We ran DFT (PBEsol) on beta-SiC (P = 5 GPa) and found that its average volume per atom is 10.1 Å³/atom. In the lab, SiC (F-43m) at ambient pressure shows a volume of 10.35 Å³/atom (diffraction).
We ran DFT (PBEsol) on B11 TiAg in P4/nmm (+3% biaxial strain in the (001) plane) and found that its average volume per atom is 17.0 Å³/atom. When unstrained TiAg (P4/mmm) is measured, the volume is 17.17 Å³/atom (diffraction).
When O4 Si1 Sn1 in I41/a, #88 is calculated with DFT (PBEsol), the average volume per atom is 9.8 Å³/atom.
When D022 NbPd3 in I4/mmm is calculated with DFT-LDA, the electronic density of states near the Fermi level (within about 0.2 eV) is 0.460 states/eV per atom and the mean Fermi velocity ⟨vF⟩ is 4.692 10⁵ m/s.
We ran DFT (PBE) on B1 In1 P2 in P-4m2, #115 (remark: doubtful: the cell and its end members may not have kept one structure) and found that its formation energy referenced to the F-43m phases of InP and BP is 393.0 meV per atom.
We ran Stillinger-Weber (force field) on cadmoselite (CdSe) and found that its average volume per atom is 27.7 Å³/atom. As measured, CdSe (P63mc) has a volume of 28.05 Å³/atom (diffraction).
When ZnTe in F-43m is calculated with DFT (PBEsol), the νH is 0.293, the polycrystalline longitudinal sound velocity is 3.816 km s⁻¹, the S-wave velocity of the polycrystalline material is 2.064 km s⁻¹ and the θD^el is 226.1 K. When ZnTe (F-43m) is measured, the Poisson's ratio is 0.3 (isotropic average of measured elastic constants), the longitudinal speed of sound is 3.8 km/s (298 K) and the Debye temperature is 225 K (from low-temperature elastic constants, on a single crystal).
We ran DFT (PBEsol) on Co1 Ti2 in Fm-3m, #225 and found that its average volume per atom is 15.6 Å³/atom. Experimentally, Co1 Ti2 (Fd-3m) has a volume of 12.70 Å³/atom (diffraction).
We ran DFT (PBEsol) on CsMgF3 in Pm-3m and found that its average volume per atom is 14.6 Å³/atom.
When zinc-blende CuBr (P = 1.5 GPa) is calculated with GFN1-xTB (tight binding), the average volume per atom is 23.8 Å³/atom. In experiments on CuBr (F-43m) at ambient pressure, the volume is 23.03 Å³/atom (diffraction).
We ran DFT (PBEsol) on Al1 Ga2 N1 P2 in I-4m2, #119 and found that its hole conductivity effective mass (directional harmonic mean) is 0.259 m₀, its shear modulus (VRH average) is 56.31 GPa, its E_VRH is 143.3 GPa, its C11 is 195.3 GPa and its C12 is 42.56 GPa.
We ran DFT-LDA on graphite (C) in P63/mmc, #194 (biaxially strained by +1.2% in the (0001) plane) and found that its average volume per atom is 8.8 Å³/atom. Experimentally, unstrained C (P63/mmc) has a volume of 8.82 Å³/atom (diffraction).
We ran HSE06 hybrid DFT on CuAu-ordered GaAlAs2 in P-4m2, #115 (biaxially strained by +1.2% in the (110) plane) and found that its computed direct band gap is 1.745 eV.
When Ga2 Li1 in Fm-3m, #225 is calculated with r2SCAN meta-GGA, the electronic density of states near the Fermi level (within about 0.2 eV) is 0.344 states/eV per atom, the mean Fermi velocity ⟨vF⟩ is 12.67 10⁵ m/s, the shear modulus (VRH average) is 6.81 GPa, the E_VRH is 19.38 GPa, the C11 is 48.80 GPa and the C12 is 37.85 GPa.
When LaNi2P2 in I4/mmm is calculated with PET-OMAD-S (machine-learned potential), the C44 is 83.52 GPa, the νH is 0.263, the polycrystalline longitudinal sound velocity is 5.438 km s⁻¹, the S-wave velocity of the polycrystalline material is 3.086 km s⁻¹ and the θD^el is 414.9 K. Measurements on it find a Debye temperature of 426 K (ThCr2Si2-type body-centred tetragonal, ceramic, calorimetric, low-temperature heat capacity).
When Ba1 Mg2 Sb2 in P-3m1, #164 (P = 1.5 GPa) is calculated with DFT (PBEsol) (remark: without LO-TO splitting), the highest phonon wavenumber at q = 0 (without LO–TO splitting) is 245 cm^-1.
When zinc-blende InP in F-43m, #216 (-2% uniaxial strain parallel to [111]) is calculated with PET-OMat-S+D3(BJ) (machine-learned potential), the average volume per atom is 25.3 Å³/atom. In experiments on unstrained InP (F-43m), the volume is 25.03 Å³/atom (diffraction).
When alpha-Al is calculated with DFT (PBEsol), the C44 is 38.97 GPa, the νH is 0.317, the polycrystalline longitudinal sound velocity is 6.839 km s⁻¹, the S-wave velocity of the polycrystalline material is 3.544 km s⁻¹ and the θD^el is 467.0 K. In the lab, Al (Fm-3m) shows a C44 of 28.5 GPa (single crystal, 293 K, ultrasonic), a Poisson's ratio of 0.34 (bulk), a longitudinal speed of sound of 6374 m/s (293 K), a transverse speed of sound of 3040 m/s (298 K, rolled) and a Debye temperature of 428 K (referred to 0 K).
We ran r2SCAN meta-GGA on Al2 As1 Sb1 in P-4m2, #115 and found that its average volume per atom is 26.0 Å³/atom.
We ran DFT (PBEsol) on α-Ta2C and found that its θD^el is 435.4 K.
We ran DFT (PBEsol) on Mo2 N2 Ta1 W1 in P4mm, #99 and found that its enthalpy of formation is -0.57 eV atom⁻¹.
We ran DFT (PBEsol) on B1 In1 N2 in P-4m2, #115 (biaxially strained by -1% in the (001) plane) and found that its out-of-plane strain normal to (001) is 0.716 %.
When VTaNbC3 in I4mm is calculated with DFT (PBEsol), the average volume per atom is 10.4 Å³/atom.
We ran GW (G0W0@PBE) on half-Heusler TiCoSb in F-43m, #216 and found that its computed band gap is 1.44 eV.
When F1 Li1 in Fm-3m, #225 (P = 15 GPa) is calculated with GW (G0W0@PBE), the computed direct band gap is 15.21 eV. In experiments on F1 Li1 (Fm-3m) at ambient pressure, the band gap is 13.6 eV (direct).
We ran MACE-MPA-0 (machine-learned potential) on AlB2-type YB2 (-1% uniaxial strain parallel to [11-20]) and found that its ΔE vs. the undeformed cell is 1.311 meV per atom and its applied uniaxial stress (σ > 0 for tension) is -3.531 GPa.
When Ta1 Ti1 W2 in P4mm, #99 is calculated with EAM (force field), the average volume per atom is 16.7 Å³/atom.
When Al1 Cu2 Ru1 in F-43m, #216 is calculated with r2SCAN meta-GGA, the electrical resistivity at 300 K is 8.3 μΩ-cm.
When hexagonal diamond Si in P63/mmc, #194 (biaxially strained by +3% in the (0001) plane) is calculated with PW91, the average volume per atom is 21.9 Å³/atom. In the lab, unstrained Si (Fd-3m) shows a volume of 20.02 Å³/atom (298 K, diffraction).
When IrCu in Pmmn is calculated with r2SCAN meta-GGA, the enthalpy of formation is 0.11 eV atom⁻¹.
When shandite Ni3Sn2S2 is calculated with RPBE (remark: doubtful: it includes the strain energy of another functional's geometry), the enthalpy of formation is -0.23 eV atom⁻¹.
When L12 LaTl3 in Pm-3m is calculated with DFT (PBEsol), the length of lattice vector a is 4.791 Å, the calculated density is 11.35 g cm⁻³ and the mean NN distance is 3.388 Å. As measured, it has a = 4.803 Å (L1_2).